Calculated properties

formula & symmetry & case & functional & remark & result & experiment \\
\hline
chromium selenide (CrSe) & P6$_{3}$/mmc, no. 194 & - & PBEsol+SOC & - & density of states within about 0.2 eV of the Fermi level 0.718 states/eV per atom; largest spin moment on one atom 3.157 μB; largest orbital moment on one atom, in size 0.007 μB & ordered moment = 2.9 μB (powder, for Cr, in the basal plane, neutron diffraction) \\
intermetallic Nb$_{11}$Mo & Immm, no. 71 & - & GGA-PBEsol & - & volume 17 Å³/atom & - \\
BaNiBr6 & R-3m & - & GGA-PBEsol & - & energy of formation -1.1 eV/atom & - \\
cadmium tin selenide (Cd$_{2}$SnSe$_{3}$) & P-3m1, no. 164 & - & optPBE-vdW & - & energy of formation -0.5 eV/atom & - \\
Pb$_{2}$ZnGe$_{2}$O$_{7}$ & P-42$_{1}$m, no. 113 & under an applied pressure of 9 GPa & r²SCAN & - & median energy of the optical transitions 8.052 eV & - \\
CrSeSO$_{8}$ & Cm, no. 8 & - & r2SCAN0 & - & largest spin moment on one atom 2.498 μB & - \\
intermetallic Nb$_{8}$Ag & I4/mmm, no. 139 & - & GFN1-xTB (tight binding) & - & bulk modulus 111 GPa & - \\
Ga$_{8}$Si$_{3}$GeO$_{4}$ & C2, no. 5 & ε$_{biax}$ = -3% in the (100) plane & GGA-PBEsol & - & volume 16 Å³/atom & - \\
CmPt$_{2}$ & Fd-3m, no. 227 & under an applied pressure of 3 GPa & GGA-PBEsol & - & volume 18 Å³/atom & - \\
hafnium palladium sulfide (Hf$_{2}$PdS$_{6}$) & P-1, no. 2 & - & MS-B86bl & doubtful & hole mass (harmonic mean over directions) 1.095 m_e & - \\
intermetallic V$_{8}$Au & I4/mmm, no. 139 & ε_[001] = +1%, uniaxial & r²SCAN & - & volume 14 Å³/atom & - \\
scandium yttrium nitride (Sc$_{5}$YN$_{6}$) & P4/mmm, no. 123 & - & r²SCAN & - & density 4.563 g/cm³; mean distance to the nearest neighbour 2.233 Å; lattice constant a 3.248 Å; lattice constant c 13.72 Å; mean distance from the Y site to its 6 nearest neighbours 2.335 Å & - \\
tetragonal AlCu2ScSe4 & No. 121 & - & N12 & - & mean electron mass 1.05 m_e & - \\
Nb$_{3}$C$_{2}$N & Immm, no. 71 & - & PET-OMAD-S (machine-learned potential) & - & energy of formation -0.8 eV/atom & - \\
Sb$_{4}$MnSe$_{8}$ & R-3m, no. 166 & (0001) biaxial strain, ε$_{∥}$ = +2.4%, ε$_{⊥}$ = 0 & GGA-PBEsol & - & mean distance to the nearest neighbour 2.723 Å; shortest distance from Sb to its first shell of neighbours 2.823 Å; longest distance from Sb to its first shell of neighbours 2.919 Å & - \\
MgAl10O16 & R3m & - & HSE & - & computed band gap 6.6 eV & - \\
Ti6C3S2 & C2/m & +1% biaxial strain in the (100) plane & HSE & - & volume 13 Å³/atom & - \\
CsGeS$_{3}$ & P-1, no. 2 & - & PET-OMat-S (machine-learned potential) & - & bulk modulus 17 GPa & - \\
vanadium cobalt germanide (VCo$_{6}$Ge) & P4/mmm, no. 123 & ε$_{biax}$ = -0.5% in the (001) plane & GGA-PBEsol & - & net moment 0.6 μB/atom & - \\
ζ-Ta$_{4}$C$_{3}$ & - & - & GGA-PBEsol & - & density of states within about 0.2 eV of the Fermi level 0.229 states/eV per atom; shear modulus (Hill average) 183.2 GPa; Young's modulus (Hill average) 457.7 GPa; elastic constant C11 575.9 GPa; elastic constant C12 167.7 GPa; elastic constant C13 175.8 GPa & - \\
intermetallic Sc$_{2}$Pd$_{9}$Ga & P4/mmm, no. 123 & - & GGA-PBEsol & - & energy of formation -0.7 eV/atom & - \\
L12 Ni$_{3}$Si & - & - & SCAN & - & volume 10 Å³/atom & - \\
iron nitride (Fe$_{3}$N$_{2}$) & I4/mmm, no. 139 & ferromagnetic (110) sheets with alternating magnetization & MS-B86bl & - & volume 10 Å³/atom & - \\
bismuth iron oxide (BiFeO$_{3}$) & R3c, no. 161 & - & GGA-PBEsol & not the ground state & volume 12 Å³/atom & volume = 12.40 Å³/atom (10 K, diffraction) \\